DFT results

Li2TlCl3, (010)-oriented slab, ≈8-Å-thick layer with the outermost Tl substituted by Rb, indices in the ordered crystal's lattice basis; HISS+SOC; ionization energy 6.95 eV
Sr2Ni2As2N (C2/m), (010) surface, 7.9 Å film; r2SCAN+rVV10; density of states within about 0.2 eV of the Fermi level 0.420 states/eV per atom
YNiSiN (P4/nmm), (1 0 0) face, 9.0-Å-thick slab; DFT (PBEsol); density of states within about 0.2 eV of the Fermi level 0.562 states/eV per atom
Ba4ScNb3O12 (Im-3m), neutral missing O atom (next to 1 Nb and 1 Sc), 40-site supercell; rMS-RPBEl; density of states within about 0.4 eV of the Fermi level 0.298 states/eV per atom
ZrPd2Al5 (I4/mmm); MACE-MPA-0 (machine-learned potential) (remark: without LO-TO splitting); highest zone-center phonon 342 cm⁻¹
Ca6SnSiO2 (P4/mmm); MACE-MPA-0 (machine-learned potential); energy of mixing from Ca3SnO and Ca3SiO in the Pm-3m structure 0.421 meV/atom
HfSnS4 (P21/m); HSE06+D3; lattice constant a 8.728 Å; lattice constant b 3.626 Å; lattice constant c 8.799 Å; density 5.077 g/cm³; mean distance to the nearest neighbour 2.526 Å; β of the conventional cell 92.25 °
NaCdAs (Pnma), (0 1 0) face, 8.9-Å-thick slab; DFT (PBEsol); ionization energy 3.86 eV
Ca4Sn2N (I41/amd), (0 0 1) face, 14.3-Å-thick slab; DFT (LDA) (remark: doubtful: it includes the strain energy of another functional's geometry); surface energy 0.74 J/m²
ScRhZn4 (F-43m), neutral Rh-on-Zn antisite defect, 24 atoms per supercell, pure elements as reference; DFT (r2SCAN); formation energy 0.56 eV
Hf3ZrSe3Te5 (P3m1), substitutional I on the Te site (site 1 of 5), 1 in every 20 substituted; rVV10; substitution energy -0.59 eV
Nb5Se2 (I4/mmm), substitutional Ta on the Nb site (8-fold site), 1 in every 25 substituted; GFN1-xTB (tight binding) (remark: doubtful: it relaxed to a cell whose proportions differ from the given one's by over 8%); density of states within about 0.4 eV of the Fermi level 1.673 states/eV per atom
Sn4Si4C5Ge3 (P1), neutral Si-on-C antisite (site 3 of 5), 32-atom cell; DFT (PBEsol); density of states within about 0.4 eV of the Fermi level 0.117 states/eV per atom
ScHfTaO6 (P42nm), neutral missing Ta atom, 36 atoms per supercell, pure elements as reference; hybrid DFT (HSE06) (remark: doubtful: it includes the strain energy of another functional's geometry); formation energy 19.56 eV
ordered InP0.5Sb0.5 (I-42d); DFT (r2SCAN); volume 30.1 Å³ per atom
Au2Sb (P63/mmc), substitutional Si on the Sb site, 1 in every 8 substituted; hybrid DFT (HSE06); substitution energy 0.51 eV
La3Y5Bi4As2Te2 (Cm); DFT (r2SCAN); mean distance from La to its 6 nearest neighbours 3.169 Å; mean distance from Y to its 6 nearest neighbours 3.137 Å
La4AgIn (P4/mmm), (1 1 0) face, 8.3-Å-thick slab; DFT (PBEsol); surface energy 0.83 J/m²
Hf4NbMoC5N (P1); PET-MAD-S 1.6 (machine-learned potential); volume 11.7 Å³ per atom
Au3Cu (I4/mmm), (1 0 0) face, 5.9-Å-thick slab; EAM (force field); surface energy 1.17 J/m²
Ba3SrPt3 (R-3); DFT (PBEsol) (remark: without LO-TO splitting); highest zone-center phonon 146 cm⁻¹
CuTaO3 (C2/m); MN15-L; calculated widest gap near the Fermi level 1.964 eV; calculated gap between filled and empty levels 1.964 eV; vs expt.: CuTaO3 (R-3c): band gap 2.23 eV (powder, diffuse reflectance)
ScZrRuIn (P4mm), substitutional Nb on the Sc site, 1 in every 8 substituted; hybrid DFT (HSE06); calculated gap between filled and empty levels 0.000 eV
Sb3As5Te6 (Pm); hybrid DFT (HSE06); formation energy 0.01 eV per atom